DFT results

Mg3 O5 Zn2 (space group C2/m), biaxial ε$_{∥}$ = -1.6%, (001) plane / PBE / average electron effective mass 0.28 mₑ
Ag2InGaS4 (space group Ama2) / PBE / ΔE$_{f}$ -0.39 eV/atom
Heusler YCu2In (space group Fm-3m) / SevenNet-0 (machine-learned potential) / V/N 18.4 Å³ per atom; vs observed: volume 17.98 Å³/atom (diffraction)
Ge3 N8 Zr3 (space group Imm2) / PET-OMat-S+D3(BJ) (machine-learned potential) / shear modulus (VRH average) 74.39 GPa / isotropic Young's modulus in the Voigt–Reuss–Hill (VRH) scheme 195.8 GPa / Poisson's ratio (Voigt–Reuss–Hill average) 0.316 / longitudinal wave speed c$_{L}$ in a polycrystal 6.860 km s⁻¹ / aggregate shear-wave velocity V$_{S}$ 3.559 km s⁻¹ / Θ$_{D}$ (elastic) 515.3 K
Heusler LiIrGa$_{2}$, biaxial ε$_{∥}$ = -3%, (001) plane / PBEsol / V/N 13.6 Å³ per atom; vs observed: unstrained LiIrGa2 (Fm-3m): volume 13.53 Å³/atom (diffraction)
Mg7La (space group P4/mmm), +2% biaxial strain in the (001) plane / PBEsol (remark: without LO-TO splitting) / ω$_{max}$(Γ) 235 cm-1
B-Ta$_{2}$O$_{5}$, under biaxial strain of +2.25% in the (010) plane, other dimensions fixed / PBEsol / computed band gap 2.90 eV; vs observed: unstrained Ta2O5 (phase not stated): band gap 3.9 eV
Mg2 O5 Zn3 (space group Imm2) / optB88-vdW / computed minimum direct band gap 1.615 eV; vs observed: Zn0.6Mg0.4O (alloy, wurtzite, P63mc): optical gap 4.35 eV (film, 298 K, approximate, excitonic absorption edge, barrier layers, optical transmittance)
Ga1 Ge1 S4 Sc1 (space group I$\bar{4}$m2) / PET-MAD-S 1.6 (machine-learned potential) (remark: without LO-TO splitting) / ω$_{max}$(Γ) 327 cm-1
dhcp Cu / PBEsol / DOS near E$_{F}$ (about ±0.2 eV) 0.308 states/eV per atom / average Fermi velocity 9.759 10⁵ m/s / energy relative to fcc 4.30 meV/atom
Ag2 Ge1 O4 Pb1 (space group P$\bar{3}$m1) / r2SCAN / ΔE$_{f}$ -0.64 eV/atom
Cu1 K1 N2 V1 (space group P$\bar{4}$m2), uniaxial strain ε = +2% along [110] / WC / DOS near E$_{F}$ (about ±0.2 eV) 0.374 states/eV per atom / spin polarization around the Fermi energy 60.62 % / largest on-site spin moment 0.743 μB
I1 Mn1 Sb1 Se2 (space group C2/m), biaxial ε$_{∥}$ = +4.5%, (001) plane / PBE / largest Se–ligand distance in the first coordination shell 2.940 angstrom / strain component in the direction normal to (001) -2.888 %
Co2 Hf1 Si2 (space group I4/mmm), uniaxial strain ε = +2.4% along [001] / PBEsol (remark: without LO-TO splitting) / ω$_{max}$(Γ) 510 cm-1
Bi1 Ge1 In1 Se4 (space group I$\bar{4}$m2), at 2 GPa / PBEsol (remark: doubtful) / DOS near E$_{F}$ (about ±0.2 eV) 0.140 states/eV per atom
C5 Ti4 W1 (space group R$\bar{3}$m) / LAK / DOS near E$_{F}$ (about ±0.2 eV) 0.206 states/eV per atom
CsCl-type MgAu / PBEsol / mass per unit volume 10.60 g/cm3 / average distance from each atom to its closest neighbor 2.824 angstrom / a 3.261 angstrom / mean distance between the gold site and the 8 closest atoms 2.824 angstrom; vs observed: a = 3.266 Å (CsCl type (B2))
Ga3 P5 Sb2 (space group Cm), in the Ga$_{3}$Al$_{2}$P$_{5}$ lattice / PBE (remark: doubtful: a control may not isolate what it is meant to, or may not be quite as described) / average distance from each atom to its closest neighbor 2.378 angstrom / mean distance between the antimony site and the 4 closest atoms 2.693 angstrom
Be2MgZn2O5 (space group Cm), +3% biaxial strain in the (001) plane, other dimensions held / CHGNet 0.3.0 (machine-learned potential) / strain energy 16.26 meV/atom / average in-plane stress (tensile positive) 8.185 GPa
AlBNP (space group Pmm2) / PBE / ΔE$_{f}$ -0.37 eV/atom
C1 Mn2 P2 V2 (space group P$\bar{6}$2m) / PBE / a 9.447 angstrom / c 3.103 angstrom
CaSrHfSnO6 (space group Pmmm) / HSE06@PBE / computed minimum direct band gap 5.427 eV
BaCuF4 (space group Cmc21), +3% biaxial strain in the (001) plane, other dimensions held / rSCAN / net spin moment 0.17 μB/atom
NbMoTe4, sheet / MACE-MPA-0 (machine-learned potential) / average in-plane Young's modulus Y$_{2D}$ 66.16 N/m